Computed values

SnGe2SiO8 (Pmmm), -0.75% biaxial strain in the (001) plane by GGA-PBE → unit-cell parameter a 2.922 angstrom, length of lattice vector b 6.320 angstrom, unit cell dimension c 6.442 angstrom, calculated density 5.864 g/cm3, mean nearest-neighbor separation 1.880 angstrom, minimum distance from O to its nearest neighbors 1.829 angstrom
orthorhombic Ga4As3P (Pmm2) by PET-OMat-S (machine-learned potential) → heat of formation -0.35 eV per atom
trigonal PbSiC2 (P3m1) by PET-OMAD-S (machine-learned potential) → volume per atom 14.0 Å3/atom
rhombohedral K4ZnP2 (R-3m), +3% biaxial strain in the (0001) plane by GGA-PBEsol (remark: without LO-TO splitting) → highest-frequency Γ mode without LO–TO splitting 413 cm-1; vs experiment: unstrained K4ZnP2 (R-3m): highest zone-centre phonon 415 cm⁻¹ (powder, far-infrared absorption)
WZrS3Se (P3m1), -1.2% biaxial strain in the (0001) plane by LDA (remark: doubtful) → D(E) averaged from about 0.2 eV below to about 0.2 eV above E_F 0.195 states/eV per atom
tetragonal Mn6SnGe (P4/mmm) by MS2 (remark: not the ground state) → net magnetic moment μ 1.71 μ_B/atom
Cd (Fm-3m), at 8 GPa by WC → D(E) averaged from about 0.2 eV below to about 0.2 eV above E_F 0.344 states/eV per atom, VRH shear modulus G 16.79 GPa, Young's modulus E in the Hill approximation 48.10 GPa, elastic modulus C11 159.4 GPa, elastic modulus C12 98.91 GPa, elastic modulus C44 11.07 GPa; vs experiment: Cd (P63/mmc) at ambient pressure: shear modulus 24 GPa (polycrystal, 298 K); Cd (hcp, P63/mmc) at ambient pressure: Young's modulus 50 GPa
stannite Cu2HgSiTe4 by MACE-MPA-0+D3(BJ) (machine-learned potential) → volume per atom 27.7 Å3/atom
trigonal InAlAsSb (P3m1), on the lattice of GaAlAsSb by GGA-PBEsol → calculated E_gap 0.32 eV
trigonal MoSeS (P-3m1), -1.6% biaxial strain in the (0001) plane by r²SCAN+D3(BJ) → relative change in the (0001) interplanar spacing 0.680 %
TaVC (P3m1) by GGA-PBEsol → bulk resistivity × MFP, c direction 23.60 10⁻¹⁶ Ω m²
Ga4PAsSb2 (I-4) by r²SCAN (remark: doubtful: it includes the strain energy of another functional's geometry) → heat of formation -0.33 eV per atom
InGaSe2, sheet by HSE03 → calculated direct band gap 2.120 eV
tetragonal PdAs2 (I4/mmm), +2.4% biaxial strain in the (001) plane by vdW-DF-cx → D(E) averaged from about 0.2 eV below to about 0.2 eV above E_F 0.414 states/eV per atom, ⟨v_F⟩ 7.802 10⁵ m/s, total energy per atom referenced to zero strain 7.175 meV per atom, average in-plane stress (σ_xx + σ_yy)/2 (tensile > 0) 2.556 GPa
tetragonal Sr3Hf3In2C2 (P-4m2) by WC → D(E) averaged from about 0.2 eV below to about 0.2 eV above E_F 0.349 states/eV per atom
tetragonal Pb3SnTi2O9 (P4mm) by GGA-PBEsol → heat of formation -2.10 eV per atom